LDA run on Ca4PdAg in P4/mcc, (110) surface, 10.4 Å film finished: work function φ = 1.88 eV
vdW-DF2 run on Mo2N3 (molybdenum nitride) in No. 8, (010) slab, 4.3 Å slab finished: work function φ = 4.41 eV
PBEsol run on intermetallic MgSc2Ir(110) surface in No. 123, 13.2 Å slab finished: work function φ = 3.59 eV
PBEsol run on ZrTi4Co in P4/mmm, (101) surface, 11.4 Å film finished: work function φ = 3.47 eV
HISS run on CaLa2Ir, (11-20) film, about 8 Å thick (on the ordered crystal's own axes), with Ba for the outermost Ca finished: work function φ = 2.64 eV
HSE06 run on intermetallic TiTa2Ru4Al, film, in (110) orientation,, about 9 Å thick, with silver in place of the outermost aluminum finished: work function φ = 4.76 eV
SOGGA run on intermetallic CaPb(110) surface in No. 123, 10.1 Å slab finished: work function φ = 2.91 eV
PBEsol run on intermetallic Fe4PdNi7(001) surface in No. 2, 18.4 Å slab finished: work function φ = 5.12 eV
PBEsol run on intermetallic NbCu2(11-20) surface in No. 191, 8.5 Å slab finished: work function φ = 4.86 eV
PBEsol run on intermetallic CaZn2Sn2(100) surface in No. 139, 6.7 Å slab finished: work function φ = 4.17 eV
MS-PBEl run on intermetallic Mg2Pd(101) surface in No. 140, 10.5 Å slab finished: work function φ = 3.77 eV
HSE06 run on NbCr2Se6 (niobium chromium selenide) in No. 12, 2D slab, layer count 1 (remark: doubtful) finished: work function φ = 6.07 eV
HISS run on intermetallic Sc3Rh2Al(110) surface in No. 123, 4.6 Å slab finished: work function φ = 3.70 eV
rev-vdW-DF2 run on intermetallic YNi2Cu4, film, in (101) orientation,, ≈8-Å-thick layer with the outermost Cu substituted by Pd, indices in the ordered crystal's lattice basis finished: work function φ = 5.07 eV
LDA run on LaCuAuGe2 (lanthanum copper gold germanide) in No. 119, (100) slab, 10.7 Å slab finished: work function φ = 4.22 eV
AM05 run on intermetallic Y3Ni2AuIn3(10-10) surface in No. 189, 19.5 Å slab finished: work function φ = 2.91 eV
WC run on diyttrium carbide electride(10-11) surface in No. 166, 6.1 Å slab finished: work function φ = 1.73 eV [expt.: Y2C (R-3m): work function = 2.9 eV (polycrystal, photoelectron spectroscopy)]
HISS run on intermetallic La4YSn3(101) surface in No. 140, 5.6 Å slab finished: work function φ = 3.06 eV
rev-vdW-DF2 run on NbS2 in R-3m, sheet, 4 layers finished: work function φ = 5.56 eV
HSE12 run on intermetallic Pt2NiAg, film, in (11-20) orientation,, about 8 Å thick, with copper in place of the outermost silver (remark: doubtful) finished: work function φ = 4.57 eV
PBEsol run on ScGeBiTe4, Sb substituting for Te (next to 3 Bi) in a sheet, 1 in 16 (remark: doubtful) finished: work function φ = 5.77 eV
PBEsol run on Zr2VN3 (zirconium vanadium nitride) in No. 71, (010) slab, 6.7 Å slab finished: work function φ = 2.67 eV
PBEsol run on PtSbAs(100) surface in No. 14, 12.5 Å slab finished: work function φ = 4.80 eV
WC run on intermetallic Ag7In3(100) surface in No. 12, 21.9 Å slab finished: work function φ = 4.01 eV